DFT results

ZrTi2In (space group P4/mmm) by r2SCAN → largest spin moment within a sphere 1.14 μB, best other order less best altermagnet -55 meV per magnetic atom
TaMnSr2O6 (space group C2/m) by r2SCAN+U → largest spin moment within a sphere 3.34 μB
Rh6Cr5As (space group Immm) by r2SCAN → largest spin moment within a sphere 2.94 μB
beta-copper pyrovanadate by r2SCAN → largest spin moment within a sphere 0.66 μB, best other order less best altermagnet -9.3 meV per magnetic atom; vs lab value: Cu2V2O7 (Fdd2): ordered moment = 0.84 μB (for Cu, 5 K, neutron powder diffraction)
RhCoNb2 (space group P4/mmm) by r2SCAN → largest spin moment within a sphere 1.44 μB
Mn4NbP2 (space group P42/mnm) by r2SCAN → largest spin moment within a sphere 2.11 μB, mean spin splitting in the top 1 eV of filled states 0.071 eV, mean spin splitting in the bottom 1 eV of empty states 0.069 eV, largest spin polarisation of a current 47 %, best other order less best altermagnet 5.1 meV per magnetic atom
PdRhCoNb (space group Pmmm) by r2SCAN → largest spin moment within a sphere 1.62 μB
CaLa3 (space group P4/mmm) by r2SCAN → largest spin moment within a sphere 0.10 μB
Ga3CuEu (space group I4mm) by r2SCAN → largest spin moment within a sphere 6.76 μB
Gd2O2Se (gadolinium oxyselenide) (space group P63/mmc) by r2SCAN → largest spin moment within a sphere 6.86 μB, best other order less best altermagnet -3.8 meV per magnetic atom
Mn2CrGeN (space group P-4m2) by r2SCAN → largest spin moment within a sphere 3.24 μB
BaAg6F12 (space group R-3m) by r2SCAN → largest spin moment within a sphere 0.22 μB
MnRaN2 (space group Cmce) by r2SCAN → largest spin moment within a sphere 1.98 μB, best other order less best altermagnet -181 meV per magnetic atom
Ni2CeGe2 (space group I4/mmm) by r2SCAN → largest spin moment within a sphere 0.80 μB
corundum-type Nb2Co4O9 by r2SCAN+U → largest spin moment within a sphere 2.59 μB, best other order less best altermagnet -1.0 meV per magnetic atom; vs lab value: ordered moment = 2.32 μB (trigonal, for Co, neutron diffraction)
MnAs2O7 (space group P21) by r2SCAN+U → largest spin moment within a sphere 2.60 μB, best other order less best altermagnet -2.7 meV per magnetic atom
ZnSrRbF6 (space group Imma) by r2SCAN → largest spin moment within a sphere 0.28 μB, mean spin splitting in the top 1 eV of filled states 0.010 eV, mean spin splitting in the bottom 1 eV of empty states 0.014 eV, best other order less best altermagnet 0.5 meV per magnetic atom
Li3Fe2O6 (space group C2/m) by r2SCAN+U → largest spin moment within a sphere 3.06 μB
Al2Sc3 (space group P42/mnm) by r2SCAN → largest spin moment within a sphere 0.24 μB, best other order less best altermagnet -0.9 meV per magnetic atom
Ir9RuFe2 (space group P4/mmm) by r2SCAN → largest spin moment within a sphere 3.27 μB
NiCuS2 (space group Cmc21) by r2SCAN → largest spin moment within a sphere 0.46 μB
Cr2Rh9Cu (space group P4/mmm) by r2SCAN → largest spin moment within a sphere 2.59 μB
HfVCr (space group Imma) by r2SCAN → largest spin moment within a sphere 2.03 μB, mean spin splitting in the top 1 eV of filled states 0.108 eV, mean spin splitting in the bottom 1 eV of empty states 0.12 eV, largest spin polarisation of a current 19 %, best other order less best altermagnet 35 meV per magnetic atom
NiCo2ScB (space group P4/mmm) by r2SCAN → largest spin moment within a sphere 1.19 μB, mean spin splitting in the top 1 eV of filled states 0.293 eV, mean spin splitting in the bottom 1 eV of empty states 0.37 eV, largest spin polarisation of a current 6 %, best other order less best altermagnet 5.0 meV per magnetic atom